First-principles data

GFN1-xTB (tight binding) predicts that InGaPAs [R3m] (+1.5% uniaxial strain along [0001]) has a lowest Γ-point phonon frequency excluding acoustic modes (imaginary reported as negative) of 37.00 1/cm.

DFT-PBEsol gives PdCo3GeSi3 [R3] ((0001) biaxial strain, ε_∥ = +2%, ε_⊥ = 0) a D(E) averaged from about 0.2 eV below to about 0.2 eV above E_F of 0.449 states/eV per atom.

DFT-PBE predicts that PbSb [P-6m2] has an average volume per atom of 29.6 Å3/atom.

PET-OMat-S (machine-learned potential) predicts that CaHfNi4Si4 [C2/m] (+1% [100] uniaxial strain) has an average volume per atom of 14.4 Å3/atom.

PET-OMAD-S (machine-learned potential) gives zinc tin nitride [P-6m2] (remark: doubtful: it includes the strain energy of another functional's geometry) an E_f of 0.62 eV per atom.

DFT-PBE predicts that Ti2CSn MAX phase has a crystal density of 6.244 g/cc, a ⟨d_NN⟩ of 2.350 Å, a unit-cell parameter a of 3.177 Å, a lattice parameter c of 13.78 Å and an average Ti-site bond length (3 nearest neighbors) of 2.144 Å. When it is measured, the density is 6.36 g/cm³ (211 MAX phase, theoretical density from lattice parameters) and a = 3.16, c = 13.68 Å.

PBE+U predicts that K5Co2FeO6 [I-42d] has an average volume per atom of 18.4 Å3/atom.

DFT-PBEsol gives MnFeCo6 [P4/mmm] ((110) in-plane biaxial strain of -1.6%) (remark: doubtful) a unit-cell parameter a of 3.448 Å, a lattice parameter c of 6.836 Å, a crystal density of 9.491 g/cc, a ⟨d_NN⟩ of 2.408 Å, a d_min(Co–first shell) of 2.408 Å and a maximum distance from Co to its first-shell neighbors of 2.468 Å.

DFT-PBEsol gives ZrMn2 Laves phase (-0.75% [11-20] uniaxial strain) a mean transverse strain ε_trans of 0.313 %.

PET-OMAD-S+D3(BJ) (machine-learned potential) predicts that In3AlSb4 [R3m] has an average volume per atom of 32.0 Å3/atom.

DFT-PBEsol predicts that iron platinum [R-3m] has a magnetization M of 1.57 μB/atom. In the lab, FePt (P4/mmm) shows a saturation moment per atom of 1.7 μB (magnetization).

DFT-PBEsol gives Sn3Ge3N8 [Pm] ((001) in-plane biaxial strain of +0.75%) a unit-cell parameter a of 8.345 Å, a lattice parameter b of 3.270 Å, a lattice parameter c of 8.439 Å, a crystal density of 5.659 g/cc, a ⟨d_NN⟩ of 1.904 Å and a d_min(Sn–first shell) of 1.993 Å.

PET-OMat-S (machine-learned potential) gives Nb2HfO6 [P42/mnm] (remark: without LO-TO splitting) a highest Γ-point phonon frequency of 825 1/cm.

WC predicts that Ag3In [P-3m1] ((0001) in-plane biaxial strain of -2.4%) has a calculated E_gap of 0.00 eV.

PET-OMat-S (machine-learned potential) predicts that Ba3C [P63/mcm] ((0001) in-plane biaxial strain of +1%) has an average volume per atom of 48.5 Å3/atom.

DFT-PBE predicts that Ti2NbIr2Ni [Pmma] has a largest local spin magnetic moment μ_spin of 0.000 Bohr magnetons.

DFT-PBE gives rocksalt silver chloride a calculated direct gap E_g,dir of 2.897 eV. Experimentally, it has a smallest direct gap of 5.15 eV.

GFN1-xTB (tight binding) predicts that 18H-silicon carbide [P3m1] has a calculated E_gap of 2.31 eV. Measurements on SiC (α (wurtzite), P63mc) find a band gap of 3.3 eV (indirect).

PBE0@PBE gives InAl3N4 [P3m1] (pressure: 5 GPa) a calculated E_gap of 3.34 eV.

DFT-HSE06 predicts that MgH4O2Cl2 [C2/m] (+3.38% shear strain between [001] and [010]) has a calculated E_gap of 6.81 eV.

DFT-r2SCAN predicts that Hf4Ti2SiGeO16 [P-4m2] (remark: doubtful: it includes the strain energy of another functional's geometry) has an E_f of -3.29 eV per atom.

DFT (LDA) gives hexagonal GST-147 [P-3m1] (+1% [0001] uniaxial strain) a calculated E_gap of 0.00 eV. Experimentally, GeSb4Te7 (amorphous) has an optical gap of 0.5 eV (film, optical transmission).

DFT (LDA) gives WMoNi5Ir [Amm2] a D(E) averaged from about 0.2 eV below to about 0.2 eV above E_F of 0.787 states/eV per atom.

DFT-PBE gives Mg3N2O8 [P21/c] (-1% [001] uniaxial strain) a unit-cell parameter a of 4.668 Å, a lattice parameter b of 8.442 Å, a lattice parameter c of 8.506 Å, a crystal density of 2.692 g/cc, a ⟨d_NN⟩ of 1.532 Å and a d_min(Mg–first shell) of 1.996 Å.

PBE+D3(BJ) gives ReSSe [R3m] a lowest Γ-point phonon frequency excluding acoustic modes (imaginary reported as negative) of 156.0 1/cm.

DFT-r2SCAN gives MnMo3P4 [P-6m2] (at 5 GPa) a magnetization M of 0.13 μB/atom.

DFT-PBEsol gives PtRh2Ni3Al6 [Pmm2] a D(E) averaged from about 0.4 eV below to about 0.4 eV above E_F of 0.446 states/eV per atom.

DFT-PBE predicts that tetragonal BaNi2As2 [I4/mmm] (at 1.5 GPa) has an average volume per atom of 20.0 Å3/atom.

DFT-PBEsol gives CaCdC2O6 [R-3] ((10-10) biaxial strain, ε_∥ = +1.5%, ε_⊥ = 0) (remark: doubtful) a directional harmonic mean hole mass ⟨1/m_h*⟩⁻¹ of 1.984 m_e.

DFT-PBEsol predicts that ZnTe [Cmcm] (remark: doubtful) has an average volume per atom of 22.9 Å3/atom. Experiment gives ZnTe (F-43m) a volume of 28.22 Å³/atom (diffraction).

DFT-PBEsol gives HfTaW2Mo2 [Imm2] a D(E) averaged from about 0.2 eV below to about 0.2 eV above E_F of 0.518 states/eV per atom.

DFT-r2SCAN predicts that ScAlN2 [P3m1] has an E_f of -1.69 eV per atom.